| Formula | Space group | Functional | Volume per atom [Å^3/atom] | observed |
|---|---|---|---|---|
| tetragonal Cs2Cu2TiSe4 | P4_2/mcm | r2SCAN+rVV10 | 26.9 | volume = 27.08 Å³/atom (153 K, diffraction) |
| triclinic Ba2LaGaSe5 | P-1 | r2SCAN+rVV10 | 30.4 | - |
| rhombohedral RuRh4 | R-3m | DFT (r2SCAN) | 13.7 | - |
| monoclinic C14H9BrN2 | P2_1 | r2SCAN+rVV10 | 10.3 | - |
| La3IrPd2Sn3 | P-62m | DFT (r2SCAN) | 23.7 | - |
| orthorhombic NaTaSb2O8 | Cmmm | DFT (r2SCAN) | 11.9 | - |
| orthorhombic Sr2PaO4 | Pbam | DFT (r2SCAN) | 16.6 | - |
| triclinic TaP4S4Cl5 | P-1 | r2SCAN+rVV10 | 25.1 | - |
| orthorhombic Yb3CoSn6 | Cmcm | DFT (r2SCAN) | 24.2 | - |
| tetragonal NiOBr | P4/nmm | r2SCAN+U+rVV10 | 15.0 | - |
| Ba2SiP4 | Pnma | r2SCAN+rVV10 | 25.9 | - |
| La3Pd6Al2 | Im-3m | DFT (r2SCAN) | 20.6 | - |
| Si(PO4)(OH) | C2/c | DFT (r2SCAN) | 8.8 | - |
| tetragonal TaFe2Rh | P4/mmm | DFT (r2SCAN) | 13.6 | - |
| tetragonal YPt6Ga | P4/mmm | DFT (r2SCAN) | 16.1 | - |
| tetragonal Tb2Re3Si5 | P4/mnc | DFT (r2SCAN) | 16.6 | - |
| orthorhombic HfZrCo | Ima2 | DFT (r2SCAN) | 18.3 | - |
| monoclinic BaMnBr6 | C2/c | r2SCAN+U+rVV10 | 30.8 | - |
| cubic platinum diarsenide | Pa-3 | DFT (r2SCAN) | 18.1 | volume = 17.70 Å³/atom (diffraction) |
| K4Zn2SnGe | Amm2 | DFT (r2SCAN) | 33.3 | - |
| orthorhombic Ca2Pd5Au4 | Fmmm | DFT (r2SCAN) | 20.0 | - |
| trigonal thallium(I) sulfide | P31m | r2SCAN+rVV10 | 28.9 | Tl2S (R3): volume = 28.71 Å³/atom (diffraction) |
| C2H18N18 | P-1 | r2SCAN+rVV10 | 8.3 | volume = 8.80 Å³/atom (193 K, diffraction) |
| monoclinic K3Tl2InI6 | C2/m | r2SCAN+rVV10 | 42.6 | - |
| monoclinic La3PdAg | C2/m | DFT (r2SCAN) | 30.2 | - |
| PoCl6F2 | P-1 | r2SCAN+rVV10 | 24.2 | - |
| orthorhombic MgAg4Zn8 | Pmm2 | DFT (r2SCAN) | 16.1 | - |
| monoclinic La5YN4 | C2/m | DFT (r2SCAN) | 21.7 | - |
| Na3LuBr6 | P-31c | r2SCAN+rVV10 | 29.9 | - |
| monoclinic Ba3SrAg4 | Pm | DFT (r2SCAN) | 35.0 | - |
| triclinic C16H10CdN6S2 | P-1 | r2SCAN+rVV10 | 11.0 | volume = 11.54 Å³/atom (213 K, diffraction) |
| RbTl2RuF6 | Pmmn | DFT (r2SCAN) | 20.0 | - |